First-principles data

BeHgSe4Zn2 (R3m), +1% [0001] uniaxial strain; TPSS; computed energy gap 0.48 eV
B2 cobalt monosilicide, -4.5% biaxial strain in the (001) plane; WC; net magnetic moment μ 0.18 μB/atom
Cs2Na2HfS4 (C222); PBE0; computed direct gap E<sub>g</sub>,dir 4.843 eV
NaSmSe<sub>2</sub> (R-3m, rhombohedral); HSE06; net magnetic moment μ 1.25 μB/atom
TeSe<sub>3</sub>O (P1, triclinic), at 4 GPa; PBEsol; first-shell O bond distance (max.) 2.065 Å; volume change -12.43 %
URh2Si2 (I4/mmm, #139); PBEsol+SOC; average DOS within approximately ±0.4 eV of the Fermi level 1.314 states/eV per atom; maximum spin magnetic moment on a single atom 1.226 μ_B; magnitude of the largest atomic orbital magnetic moment 1.703 μ_B [experiment: ordered moment = 1.96 μB (powder, for U, 4.2 K, neutron diffraction)]
NbIr<sub>2</sub>Co (P4/mmm, tetragonal); PBEsol; average DOS within approximately ±0.2 eV of the Fermi level 0.522 states/eV per atom; average v<sub>F</sub> 4.814 10⁵ m/s; Voigt–Reuss–Hill shear modulus 188.1 GPa; VRH-averaged elastic modulus E 470.5 GPa; single-crystal elastic constant C11 510.9 GPa; single-crystal elastic constant C12 205.2 GPa
SnVMoS6 (P3m1), at 4 GPa; r2SCAN+rVV10; average volume per atom 18.0 Å^3/atom
PSe<sub>2</sub> (C2, monoclinic); rMS-RPBEl; hole effective mass m<sub>h</sub>* harmonically averaged over directions 1.390 m₀
LuAlCl<sub>6</sub> (C2, monoclinic); r2SCAN+D3(BJ); m<sub>e</sub>* 1.14 m₀
LiRu2P (Cmcm); MACE-MPA-0 (machine-learned potential) (remark: doubtful: it relaxed to a cell whose proportions differ from the given one's by over 8%); minimum optical phonon frequency ω<sub>min</sub> at the Γ point (imaginary modes negative) 104.0 cm⁻¹
PtHgF6 (R-3, #148); WC; average volume per atom 13.2 Å^3/atom
Lu<sub>5</sub>FeAg<sub>4</sub> (P4/mmm, tetragonal); r2SCAN; average DOS within approximately ±0.2 eV of the Fermi level 0.791 states/eV per atom; spin polarization near the Fermi level -29.91 %; maximum spin magnetic moment on a single atom 2.137 μ_B
Ba<sub>2</sub>LuInAu<sub>2</sub>Te<sub>6</sub> (C2/m, monoclinic); PBEsol; average volume per atom 30.0 Å^3/atom
scandium orthotantalate (Cmmm, orthorhombic), +2% uniaxial strain along [010]; B3LYP; computed direct gap E<sub>g</sub>,dir 4.149 eV
BaSrZr<sub>2</sub>O<sub>6</sub> (R3m, rhombohedral); HSE06+BSE; n<sub>BSE</sub>(589 nm) 2.203